DFT results

compound	symmetry	system	experimental value	theory	remark	result
thortveitite-type Sc2Ge2O7	C2/m, #12	copper dopant on a germanium site (CuGe), on 1 of 8 sublattice sites	-	r²SCAN+rVV10	-	net spin moment of the cell 1 μB; largest spin moment on one atom 0.402 μB
CsLiCdTe2	I-4m2	-	-	DD-r²SCANH	-	calculated widest gap near the Fermi level 3.061 eV; calculated gap between filled and empty levels 3.061 eV
Co1 W1	P6_3/mmc, #194	(10-10) surface, slab thickness = 12.4 Å	-	DFT (r2SCAN)	-	mean distance to the nearest neighbour 2.419 Å; distance between the film's outermost nuclei 11.15 Å; shortest distance between two atoms 2.151 Å
Fe2 Ni6 Pd1	-	(001) film, ≈7-Å-thick layer with the outermost Ni substituted by Pt, indices in the ordered crystal's lattice basis	-	hybrid DFT (HSE06)	doubtful: the cells may be in different spin or electronic states, so their differences needn't come from the stated change	density of states within about 0.2 eV of the Fermi level 0.239 states/eV per atom; spin polarisation near the Fermi level -5.16 %; largest spin moment on one atom 3.440 μB
Co6 S8 Sr1	R-3, #148	neutral vacant sulfur site (VS) (4-fold site), 30 atoms per supercell, pure elements as reference	-	DFT (r2SCAN)	-	defect formation energy 2.5 eV
Ac1 N4 V1 Zn2	I-42m, #121	(100) surface, slab thickness = 8.0 Å	-	DFT (r2SCAN)	-	surface energy 1.5 J/m2
K2SrSnBr6	R3	Pb substituting for Sn, 1 in 4	-	hybrid DFT (HSE06)	-	calculated widest gap near the Fermi level 4.183 eV; calculated gap between filled and empty levels 4.183 eV
Ba1 O6 V2	C222, #21	germanium dopant on a vanadium site (Ge_V) (site 1 of 2), on 1 of 6 sublattice sites	-	LDA+U	-	net spin moment of the cell 1 μB; largest spin moment on one atom 0.455 μB
Mg1 O4 Rh1 Zn1	Imma, #74	-	-	PBEsol+DMFT	-	largest lasting moment of a d shell in the paramagnet 0.746 μB; largest instantaneous moment of a d shell 1.391 μB
LaPdGa2Si	Imm2	(010) surface, 12.6 Å film	-	hybrid DFT (HSE06)	-	calculated band gap 0.0 eV
Ta3B2	P4/mbm	Cd substituting for Ta (6-fold site), 1 in 24	-	r²SCAN-L	-	density of states within about 0.4 eV of the Fermi level 0.317 states/eV per atom
In1 S3 Si1	-	neutral antisite silicon on the indium sublattice (SiIn) in a sheet, 30-atom simulation cell	-	DFT (r2SCAN)	-	height between the outermost atoms 8.706 Å; mean outward shift of the defect site's first shell of neighbours -0.151 Å; largest shift of a host atom 0.461 Å
Al3 Ga1 In2 Sb6	Pm, #6	neutral interstitial oxygen atom (O_i), 24 atoms per supercell, pure elements as reference	-	SevenNet-l3i5 (machine-learned potential)	-	defect formation energy -1.8 eV
ordered Sr0.5Ca0.5LaIn2	R-3m, #166	tin dopant on an indium site (SnIn) (14-fold site), on 1 of 16 sublattice sites	-	HISS	-	density of states within about 0.4 eV of the Fermi level 0.503 states/eV per atom
Ac1 As1 O1 Zn1	P4/nmm, #129	-	-	DFT (PBEsol)	-	calculated band gap 0.3 eV
FeCo3	R-3m	(11-20) surface, 7.4 Å film	-	DFT (PBEsol)	-	work function 4.3 eV
ordered In0.6Ga0.4Te	I4/mmm, #139	-	-	v2-sregTM	-	density of states within about 0.2 eV of the Fermi level 0.429 states/eV per atom
RbNaHg2Br6	R-3	(11-20) surface, 3.6 Å film	-	HSE12s+SOC	doubtful: the cells may differ in a second way, such as a distortion that only some of them made, so their differences needn't come from the stated change	calculated smallest direct gap 4.179 eV
Cd1 Cs1 Cu1 Se2	Cmme, #67	sulfur dopant on a selenium site (SSe), on 1 of 12 sublattice sites	-	DFT (r2SCAN)	-	lattice constant a 6.667 Å; lattice constant b 14.67 Å; lattice constant c 6.090 Å; mean distance from the doped site to its nearest neighbour 2.135 Å; change in volume per atom -0.902 %
Ga1 Ir2 Zn1	P4/mmm, #123	(110) surface, slab thickness = 8.5 Å	-	DFT (PBEsol)	-	work function 5.1 eV
In2 S3	R-3c, #167	-	volume 21.83 Å³/atom (diffraction)	DFT (r2SCAN)	-	volume 22 Å³/atom
tetragonal zircon BiVO4	-	rhenium dopant on a vanadium site (Re_V), on 1 of 6 sublattice sites	-	WC	-	net spin moment of the cell 2 μB; largest spin moment on one atom 1.135 μB
Cd2 Mg1 S7 Zn4	Cm, #8	chlorine dopant on a sulfur site (ClS) (site 6 of 7), on 1 of 14 sublattice sites	-	r²SCAN+D3(BJ)-ATM	-	calculated widest gap near the Fermi level 1.814 eV; calculated gap between filled and empty levels 0.000 eV
In1 La5 Rh2	Fmmm, #69	palladium dopant on a rhodium site (PdRh), on 1 of 8 sublattice sites	-	hybrid DFT (HSE06)	-	density of states within about 0.4 eV of the Fermi level 0.854 states/eV per atom